Computed values

* TiPd4Sn [C2/m, no. 12]: r2SCAN meta-GGA CIELAB lightness 79, a* (CIELAB colour) 2, CIE 1976 b* coordinate -5, C*ab 5
* Sc2CoZn [Cmcm, no. 63]: r2SCAN meta-GGA volume dependence of the magnetic moment, ∂ln m/∂ln V 1.29, modulus of hydrostatic compression 87.7 GPa
* GaSnBrCl2 [P21/m, no. 11]: r²SCAN+rVV10 shifted to the HSE06 gap real part of the refractive index at 589 nm with the electric field 47° off the a axis 2.13, index of refraction along b at a wavelength of 589 nm 2.20, refractive index at 589 nm at 31° to the c axis 2.23
* Ba3CeNp2O9 [P-3m1, no. 164]: r²SCAN+U average QTAIM atomic volume of Ba 25.6 Å3, average QTAIM atomic volume of Ce 15.1 Å3, average QTAIM atomic volume of Np 15.8 Å3, average QTAIM atomic volume of O 15.5 Å3
* GaOF [Fddd]: r2SCAN meta-GGA effective electron mass in the a direction 0.30 m0, effective electron mass in the b direction 0.30 m0, electron effective mass along the c axis 0.31 m0
* BiHgInS4 [Imma, no. 74]: HSE06 hybrid DFT calculated band-gap energy 1.01 eV
* MgPdPt2O6 [Cmmm, no. 65]: r²SCAN shifted to the HSE06 gap refractive index at 589 nm for light polarized along a 2.83, index of refraction along b at a wavelength of 589 nm 2.87, refractive index along the c axis at 589 nm 3.12
* RaSnO3 [Pm-3m]: r2SCAN meta-GGA elastic stiffness C11 270 GPa, elastic stiffness C12 93.0 GPa, elastic stiffness C44 108 GPa
* inverse Heusler Fe2CoSi [F-43m]: r2SCAN meta-GGA magnetic polarization J 1.42 T, Fermi-level spin polarization -15 % [experiment: saturation moment per atom 1.248 μB (inverse Heusler Xa (Hg2CuTi type))]
* HfPd2Au6 [C2/m]: r2SCAN meta-GGA density of states at the Fermi energy 0.31 per eV per atom
* MgRuRh6 [P4/mmm, no. 123]: r2SCAN meta-GGA volume per atom 13.9 Å^3/atom
* SrYAuTeSe2 [Cmcm, no. 63]: HSE06 hybrid DFT calculated smallest direct band-gap energy Eg,dir 1.57 eV, calculated band gap with SOC 1.50 eV, calculated direct gap Eg,dir with spin-orbit coupling included 1.50 eV
* Y2PtAl6 [P-3m1, no. 164]: r2SCAN meta-GGA interband ε2 at 3 eV 15, interband ε2 at 5 eV 8.5
* PdSbO4 [Pnc2, no. 30]: r2SCAN meta-GGA E_f -1.03 eV/atom
* MnNi3 [Cmmm, no. 65]: r2SCAN meta-GGA average QTAIM atomic volume of Mn 10.3 Å3, average QTAIM atomic volume of Ni 11.6 Å3
* Sc2Cu2Si3 [Cmcm, no. 63]: r2SCAN meta-GGA elastic stiffness C44 87.8 GPa, elastic stiffness C55 100 GPa, elastic stiffness C66 75.9 GPa